Computed values

compound, symmetry, system, method, remark, result, experimental value
ScAlYLaO6, #146, -, LDA (VWN), doubtful, harmonic average of the effective mass of holes over crystal directions 1.929 m0, -
VPd4Si, #59, -, PBE, not the ground state, enthalpy of formation -0.31 eV atom⁻¹, -
Zr2AlNaO6, #123, -, MACE-MPA-0 (machine-learned potential), -, enthalpy of formation -2.39 eV atom⁻¹, -
CaTiO3, Pm-3m, on the lattice of SrTiO3, RPBE, -, theoretical minimum direct band gap 2.307 eV, "unstrained CaTiO3 (orthorhombic perovskite, Pnma): smallest direct gap = 3.5 eV (Gamma-Gamma, approximate)"
CuCr2S2Te2, Cm, -, LDA, doubtful: it includes the strain energy of another functional's geometry, enthalpy of formation -0.33 eV atom⁻¹, -
TaN, P63/mmc, -, PBEsol, -, average volume per atom 10.6 Å3/atom, volume = 9.89 Å³/atom (diffraction)
TaSiCSn, #25, keeping the GeSiCSn lattice, revPBE, -, density of states within about 0.2 eV of the Fermi energy 0.661 states/eV per atom; average Fermi velocity 2.988 10⁵ m/s, -
InLiOTe, #25, -, LDA, without LO-TO splitting, highest phonon wavenumber at q = 0 (without LO–TO splitting) 453 cm-1, -
ordered Sc0.5Al0.5N, #123, -, LDA, -, enthalpy of formation -2.07 eV atom⁻¹, -
KNa2S3, #38, +1.5% strain applied along the [100] axis, PBE, -, harmonic average of the effective mass of holes over crystal directions 1.411 m0; strain energy per atom 0.466 meV/atom; uniaxial tensile stress (negative in compression) 0.491 GPa, -
Al5InP6, #8, -, PET-OMat-S (machine-learned potential), -, θ_D^el 470.1 K, -
InLiCs2Cl6, #225, -, PBE, -, average volume per atom 28.7 Å3/atom, InLiCs2Cl6 (R-3m): volume = 28.02 Å³/atom (diffraction)